First-principles data

Dy4GaSbS9 [Aea2] | vdW-DF-cx | unit cell dimension a 13.391 angstrom | unit-cell parameter b 13.660 angstrom | unit cell dimension c 13.879 angstrom; vs experiment: a = 13.476, b = 13.81, c = 14.011 Å (293 K, diffraction, on the paper's own axes)
beta-pyrochlore CsOs₂O₆ | SCAN | unit cell dimension a 10.123 angstrom; vs experiment: a = 10.148 Å (beta-pyrochlore, cubic, 300 K, powder XRD)
orthorhombic Ag₈GeS₆ | MS2 (remark: it relaxed far from the starting structure) | unit cell dimension a 15.016 angstrom | unit-cell parameter b 7.485 angstrom | unit cell dimension c 10.497 angstrom; vs experiment: a = 15.147, b = 7.47, c = 10.585 Å (298 K, powder XRD, on the paper's own axes)
pyrite-type OsS2 [Pa-3] | LAK | unit cell dimension a 5.696 angstrom; vs experiment: a = 5.62 Å (erlichmanite, approximate value)
Heusler Pd₂TiSn | DFT-LDA | unit cell dimension a 6.321 angstrom; vs experiment: a = 6.335 Å (cubic MnCu2Al-type full Heusler, 300 K, powder XRD)
chalcopyrite AgAlSe₂ | revTPSS | unit cell dimension a 6.000 angstrom | unit cell dimension c 10.912 angstrom; vs experiment: a = 5.968, c = 10.77 Å (chalcopyrite, 298 K)
AuBe5-type ZrNi₅ [F4̄3m] | DFT (PBE) | unit cell dimension a 6.705 angstrom; vs experiment: a = 6.707 Å (AuBe5 type, powder)
orthorhombic GeS [Pnma] | AM05 | unit cell dimension a 10.354 angstrom | unit-cell parameter b 3.648 angstrom | unit cell dimension c 4.228 angstrom; vs experiment: a = 10.44, b = 3.65, c = 4.3 Å (diffraction, on the paper's own axes)
A15 V₃Ga | r2SCAN0 | unit cell dimension a 4.922 angstrom; vs experiment: a = 4.817 Å (A15)
malayaite (CaSnSiO₅) | revPBE+D3 | unit cell dimension a 6.696 angstrom | unit-cell parameter b 8.959 angstrom | unit cell dimension c 7.172 angstrom | ∠(a, c) 113.23 deg; vs experiment: a = 6.668 Å (X-ray diffraction, on the paper's own axes)
B2 ScAl | rVV10 | unit cell dimension a 3.370 angstrom; vs experiment: a = 3.45 Å (CsCl type, 298 K)
n = 2 Ruddlesden–Popper Sr₃Ti₂O₇ | optB86b-vdW | unit cell dimension a 3.903 angstrom | unit cell dimension c 20.345 angstrom; vs experiment: a = 3.9 Å (Ruddlesden-Popper n=2)
YGa₂ [P6/mmm] | rev-vdW-DF2 | unit cell dimension a 4.197 angstrom | unit cell dimension c 4.075 angstrom; vs experiment: a = 4.197, c = 4.094 Å (polycrystal, powder X-ray diffraction)
cubic CsSnCl3 [Pm-3m] | SCAN | unit cell dimension a 5.550 angstrom; vs experiment: a = 5.589 Å (powder XRD)
PdH [Fm-3m] | DFT (PBE) | unit cell dimension a 4.132 angstrom; vs experiment: a = 4.11 Å (β, NaCl type, extrapolated to stoichiometric PdH)
K2WO4 [C2/m] | DFT (PBE) | unit cell dimension a 12.557 angstrom | unit-cell parameter b 6.254 angstrom | unit cell dimension c 7.681 angstrom | ∠(a, c) 116.20 deg; vs experiment: a = 12.39, b = 6.105, c = 7.56 Å (crystal structure determination, on the paper's own axes)
rocksalt CaO | r2SCAN meta-GGA | unit cell dimension a 4.792 angstrom; vs experiment: a = 4.818 Å (B1, 298 K, recovered after high-pressure laser heating, powder XRD)
1T-TiSe₂ | r2SCAN-L | unit cell dimension a 3.561 angstrom | unit cell dimension c 6.302 angstrom; vs experiment: a = 3.537, c = 6 Å (C6 (CdI2 type), 298 K)
rocksalt ThC | BEEF-vdW | unit cell dimension a 5.359 angstrom; vs experiment: a = 5.34 Å (fcc)
Lu₂O₃ [Ia3̄] | SCAN | unit cell dimension a 10.345 angstrom; vs experiment: a = 10.39 Å (D5_3 (bixbyite type), diffraction)
Ba(IO3)2·H2O [C2/c] | vdW-DF3-opt2 | unit cell dimension a 13.123 angstrom | unit-cell parameter b 7.897 angstrom | unit cell dimension c 9.026 angstrom | ∠(a, c) 131.55 deg; vs experiment: b = 7.981 Å (single crystal, 295 K, single-crystal X-ray diffraction, on the paper's own axes)
GdPd [Cmcm] | vdW-DF2 | unit cell dimension a 3.930 angstrom | unit-cell parameter b 11.115 angstrom | unit cell dimension c 4.632 angstrom; vs experiment: a = 3.736, b = 10.55, c = 4.548 Å (diffraction, on the paper's own axes)
Nowotny chimney-ladder Mn₁₅Si₂₆ | vdW-DF-cx | unit cell dimension a 5.460 angstrom | unit cell dimension c 64.715 angstrom; vs experiment: a = 5.531, c = 65.311 Å (tetragonal)
Gd3Ga5O12 [Ia-3d] | revPBE | unit cell dimension a 12.596 angstrom; vs experiment: a = 12.383 Å (cubic, single crystal)